Simulation summary

When TiFe2Si (Fm-3m) is measured, a = 5.72 Å (film, X-ray diffraction). We ran GGA-PBEsol on full-Heusler TiFe2Si and found that its density is 7.002 g/cm³, its mean distance to the nearest neighbour is 2.436 Å, its lattice constant a is 5.625 Å and its mean distance from the Ti site to its 8 nearest neighbours is 2.436 Å.

When ordered Hg0.75Zn0.25Te (space group Pmm2) is calculated with r²SCAN, the density is 7.254 g/cm³ and the mean distance to the nearest neighbour is 2.751 Å.

When ScPt2Cd (space group P4/mmm) is calculated with r²SCAN, the density is 13.22 g/cm³, the mean distance to the nearest neighbour is 2.856 Å, the lattice constant a is 4.238 Å, the lattice constant c is 3.829 Å and the mean distance from the Cd site to its 12 nearest neighbours is 2.903 Å.

We ran r²SCAN on Nb8Ni (space group I4/mmm) and found that its density is 8.606 g/cm³, its mean distance to the nearest neighbour is 2.781 Å, its lattice constant a is 9.632 Å, its lattice constant c is 3.336 Å and its mean distance from the Ni site to its 8 nearest neighbours is 2.772 Å.

We ran GGA-PBEsol on ZrCrPt6 (space group P4/mmm) and found that its density is 17.91 g/cm³, its mean distance to the nearest neighbour is 2.759 Å, its lattice constant a is 3.936 Å, its lattice constant c is 7.863 Å and its mean distance from the Zr site to its 12 nearest neighbours is 2.803 Å.

We ran HSE on Cd2Al2O5 (space group R3m) and found that its density is 5.627 g/cm³, its mean distance to the nearest neighbour is 1.980 Å, its lattice constant a is 3.178 Å, its lattice constant c is 36.32 Å and its mean distance from the Al site to its first shell of neighbours is 1.957 Å.

We ran r²SCAN on BaAuGa (space group Pnma) and found that its density is 8.640 g/cm³, its mean distance to the nearest neighbour is 2.896 Å, its lattice constant a is 7.932 Å, its lattice constant b is 5.029 Å, its lattice constant c is 7.787 Å and its mean distance from the Ba site to its 16 nearest neighbours is 3.608 Å.

When Sn5C4O (space group Immm) is calculated with r²SCAN, the density is 7.877 g/cm³, the mean distance to the nearest neighbour is 2.340 Å, the lattice constant a is 3.423 Å, the lattice constant b is 4.710 Å, the lattice constant c is 17.20 Å and the mean distance from the Sn site to its 6 nearest neighbours is 2.405 Å.

We ran GGA-PBEsol on LaLiF4 (space group P4/mmm) and found that its density is 4.431 g/cm³, its mean distance to the nearest neighbour is 2.376 Å, its lattice constant a is 3.937 Å, its lattice constant c is 5.365 Å and its mean distance from the Li site to its 8 nearest neighbours is 2.374 Å.

We ran r²SCAN on Ba6Cu5O15 (space group R32) and found that its density is 6.121 g/cm³, its mean distance to the nearest neighbour is 2.097 Å, its lattice constant a is 10.02 Å, its lattice constant c is 12.93 Å and its mean distance from the Cu site to its 6 nearest neighbours is 1.983 Å.

We ran rev-vdW-DF2 on TaSn3S3Se5 (space group Pm) and found that its density is 5.697 g/cm³, its mean distance to the nearest neighbour is 2.606 Å, its lattice constant a is 6.059 Å, its lattice constant b is 3.716 Å, its lattice constant c is 13.31 Å and its β of the conventional cell is 91.26 °.

When CdPb2Br6 (space group R-3m) is calculated with r²SCAN+rVV10, the density is 5.671 g/cm³, the mean distance to the nearest neighbour is 2.957 Å, the lattice constant a is 4.216 Å, the lattice constant c is 57.42 Å and the mean distance from the Cd site to its 6 nearest neighbours is 2.833 Å.